- hcp Fe: DFT-PBE mean atomic volume 10.2 A^3/atom [observed: Fe (Im-3m): volume = 11.77 Å³/atom (300 K, diffraction)]
- InGaAlSb₃ (Pm): DFT-PBEsol mean atomic volume 30.7 A^3/atom
- ordered LiSbSe₀.₅S₁.₅ (Pm): PET-OMat-S (machine-learned potential) mean atomic volume 22.6 A^3/atom
- GaBAl₆N₈ (Cm): DFT-PBE mean atomic volume 10.2 A^3/atom
- LiAlS2 (I-42d): DFT-PBE mean atomic volume 20.3 A^3/atom
- FeCo₂NiB₂ (Cm): PET-OMat-S (machine-learned potential) mean atomic volume 8.8 A^3/atom
- monoclinic AlNbO₄: DFT-PBE mean atomic volume 12.1 A^3/atom
- ordered In₀.₂₅Al₀.₁₂₅Ga₀.₆₂₅ (Fmmm): PET-OMat-S (machine-learned potential) (remark: doubtful: it relaxed to a cell whose proportions differ from the given one's by over 8%) mean atomic volume 20.9 A^3/atom
- ordered Cd₀.₂₅Zn₀.₇₅S₀.₅Se₀.₅ (Cmm2): DFT-PBEsol mean atomic volume 22.1 A^3/atom
- HfZr₂S₃ (R32): DFT-PBE mean atomic volume 17.6 A^3/atom
- zinc-blende GaN (F-43m): optB88-vdW mean atomic volume 11.9 A^3/atom [observed: GaN (P63mc): volume = 11.52 Å³/atom (diffraction)]
- MgBrI (P3m1): DFT (LDA) mean atomic volume 28.5 A^3/atom
- ordered In₀.₂Ga₀.₈P (I4̄): PET-OMat-S+D3(BJ) (machine-learned potential) mean atomic volume 21.1 A^3/atom
- galena (PbS) (Fm-3m): rVV10+SOC mean atomic volume 27.3 A^3/atom [observed: volume = 26.06 Å³/atom (250 K, diffraction)]
- ScPdZnAl (F4̄3m): PET-OMAD-S (machine-learned potential) mean atomic volume 15.7 A^3/atom
- ScGaAlN₃ (P3m1): DFT-PBEsol mean atomic volume 12.0 A^3/atom
- PbTiO3 (Amm2): DFT-PBE mean atomic volume 13.1 A^3/atom [observed: PbTiO3 (P4mm): volume = 12.66 Å³/atom (90 K, diffraction)]
- rock-salt PbTe (Fm-3m): DFT-PBE mean atomic volume 35.8 A^3/atom [observed: volume = 33.36 Å³/atom (120 K, diffraction)]
- tetragonal LaVO4 (I41/amd): r2SCAN+rVV10 mean atomic volume 15.1 A^3/atom [observed: LaVO4 (P21/c): volume = 13.90 Å³/atom (293 K, diffraction)]
- Ge4STe3 (Pm): rVV10 mean atomic volume 28.0 A^3/atom
- Na2LaLuO4 (I-4m2): MACE-MPA-0 (machine-learned potential) mean atomic volume 14.8 A^3/atom
- Sn (Ia3̄): CHGNet 0.3.0 (machine-learned potential) mean atomic volume 33.6 A^3/atom [observed: Sn (I41/amd): volume = 27.05 Å³/atom (diffraction)]
- vacancy-ordered double perovskite Cs₂SnBr₆ (Fm3̄m): PET-OMat-S (machine-learned potential) mean atomic volume 39.8 A^3/atom
- InGa₂B₂P₅ (I4̄m2): MACE-MPA-0 (machine-learned potential) mean atomic volume 17.6 A^3/atom